DFT-r2SCAN run on rhombohedral ordered Cd0.2Zn0.8Se0.8Te0.2 in R3m, at 0.5 GPa (remark: without LO-TO splitting) finished: maximum zone-center phonon frequency (no LO-TO splitting) = 235 cm-1
SevenNet-0 (machine-learned potential) run on tetragonal BiSbNb2O8 in I-4 finished: heat of formation = -2.03 eV/atom
AM05 run on tetragonal ordered TiSi0.75Ge0.25Te in I-42m (remark: doubtful: it includes the strain energy of another functional's geometry) finished: heat of formation = -0.68 eV/atom
TASK run on monoclinic InAl2P2Sb in Cm finished: calculated E_g (direct) = 1.952 eV
DFT-PBEsol run on Hg6S2Te3Se in P1 finished: polycrystalline shear wave velocity = 1.329 km/s, Debye temperature from elastic constants = 143.1 K
DFT-r2SCAN run on tetragonal TaCu2Al3 in P4mm finished: calculated band gap = 0.00 eV
PET-MAD-S 1.6+D3(BJ) (machine-learned potential) run on rhombohedral Ga7As3Sb4 in R3m finished: lowest Γ-point phonon frequency excluding acoustic modes (imaginary reported as negative) = 30.14 cm-1, lattice thermal conductivity at 300 K, averaged over x, y and z = 19.92 W/m-K, in-plane (⊥ c) lattice thermal conductivity at 300 K = 21.94 W/m-K, phonon thermal conductivity along the c-axis at 300 K = 15.88 W/m-K, mean κ_lat of the monoisotopic crystal at T = 300 K = 20.29 W/m-K
DFT-PBEsol run on tetragonal YZrNb2Ge2 in P4mm finished: polarization-averaged intraband plasma energy = 3.630 eV, bare in-plane plasma frequency ω_p,ab = 3.831 eV, Drude plasma frequency for light polarized along c = 3.190 eV, orientation-averaged ρλ product = 15.10 10⁻¹⁶ Ω m², ρ_0λ within the basal plane = 13.56 10⁻¹⁶ Ω m², c-axis resistivity–mean free path product = 19.50 10⁻¹⁶ Ω m²
EV93 run on orthorhombic disilicon dinitride oxide in Cmc21, -4.5% biaxial strain in the (010) plane finished: calculated band gap = 6.37 eV
PET-OMat-S (machine-learned potential) run on cubic CrPdNi4 in F-43m (remark: not the ground state) finished: lowest Γ-point phonon frequency excluding acoustic modes (imaginary reported as negative) = 50.66 cm-1
DFT-r2SCAN run on orthorhombic zinc metavanadate in Amm2, -1% biaxial strain in the (001) plane finished: static dielectric constant ε_0 = 12.6; vs lab value: unstrained ZnV2O6 (C2/m): static permittivity 14.6 (polycrystal, microwave dielectric measurement)
DFT-r2SCAN run on tetragonal ZnInAlS4 in I-4, -3% biaxial strain in the (100) plane finished: lowest Γ-point phonon frequency excluding acoustic modes (imaginary reported as negative) = 91.88 cm-1, orientationally averaged electronic relative permittivity ε_r,∞ = 5.205, long-wavelength refractive index n_∞ averaged over polarisation directions = 2.281
DFT-HSE06 run on CaPtGeSi2 in I4mm (remark: doubtful: it includes the strain energy of another functional's geometry) finished: heat of formation = -0.65 eV/atom
DFT-r2SCAN run on Ti2Si in P-62m finished: heat of formation = -0.72 eV/atom
DFT-r2SCAN run on trigonal RbScZnBr6 in P312 finished: calculated band gap = 3.36 eV
DFT-HSE06 run on monoclinic SrBiBS4 in C2/m finished: calculated E_g (direct) = 2.684 eV
LDA (VWN) run on tetragonal FePt2Cd in P4/mmm finished: mean density of states in a window of roughly ±0.2 eV centred on E_F = 0.647 states/eV per atom, mean magnitude of the group velocity on the Fermi surface = 4.424 10⁵ m/s, degree of spin polarisation around E_F = -57.82 %, highest spin magnetic moment among all atomic sites = 2.987 μB
TASK run on orthorhombic SnMoS4 in Amm2 finished: mean density of states in a window of roughly ±0.2 eV centred on E_F = 0.248 states/eV per atom
DFT-PBEsol run on cubic Li3Ga in Fm-3m, on the lattice of Li3Au (remark: doubtful: two programs disagree under PBEsol) finished: dimensionless electron–phonon coupling λ_el-ph = 0.568
DFT (LDA) run on ZrCuSiAs-type LaZnAsO finished: calculated band gap = 0.41 eV; vs lab value: band gap 1.5 eV (tetragonal ZrCuSiAs-type, quoted from earlier work)
DFT-PBEsol run on monoclinic ordered Y2Se0.5S2.5 in Cm finished: bulk modulus B = 50 GPa
DFT-PBEsol run on orthorhombic Ba2PtAu in Amm2, at 3 GPa finished: mean density of states in a window of roughly ±0.2 eV centred on E_F = 0.541 states/eV per atom, mean magnitude of the group velocity on the Fermi surface = 5.323 10⁵ m/s
OFR2 run on tetragonal silicon diselenide in I-42d, +3.6% biaxial strain in the (001) plane, other dimensions held finished: calculated E_g (direct) = 2.646 eV
DFT-r2SCAN run on B3N2P in I-4m2 finished: volume per atom = 7.7 A^3/atom